First-principles data

* monoclinic CuNi4O5 in C2/m, #12: r2SCAN meta-GGA formation energy -1.0 eV/atom
* orthorhombic LiCuS in Cmcm, #63: HSE06 hybrid DFT calculated Eg^dir 2.94 eV
* tetragonal SrSn2Bi in P4/mmm, #123: DFT (PBE) magnetization M 0.0 μ_B/atom
* tetragonal BaHfN2 in P4/nmm, #129: HSE06 hybrid DFT formation energy -1.4 eV/atom
* monoclinic indium monosulfide (InS) in C2/m, #12: rev-vdW-DF2 volume per atom 25 Å3/atom; vs measured: InS (Pnnm): volume 23.29 Å³/atom (diffraction)
* PrAcO2Te in P4/nmm: r2SCAN meta-GGA (remark: 4f moments left out) magnetization M 0.0 μ_B/atom
* tetragonal zinc sulfate (ZnSO4) in I-4, #82: r2SCAN meta-GGA magnetization M 0.0 μ_B/atom
* orthorhombic SrLaNi3CuP4 in Pmm2, #25: r2SCAN meta-GGA volume per atom 16 Å3/atom
* hexagonal lanthanum oxysulfide: r2SCAN meta-GGA average sound velocity vm 3.38 km s⁻¹, highest acoustic velocity v_max over all propagation directions 5.69 km s⁻¹, slowest speed of sound in any crystal direction 2.83 km s⁻¹, characteristic acoustic impedance of the polycrystalline material 31.6 MRayl, Cahill minimum thermal conductivity κ_min at 300 K 0.79 W/m-K
* CaRh6Si4 in P-6m2: PBEsol with the coupling to phonons γ 10.19 mJ/(mol K²)
* Cs6Ge3Br2Cl10 in Cm: r²SCAN+rVV10 volume per atom 35 Å3/atom
* trigonal cadmium indium sulfide (CdIn2S4) in P-3m1, #164: r²SCAN with independent particles and r²SCAN's gap ion-clamped dielectric constant within the independent-particle approximation (IPA) 6.24, spread in the absorption edge across light polarizations 0.52 eV; vs measured: CdIn2S4 (Fd-3m): electronic permittivity 6.5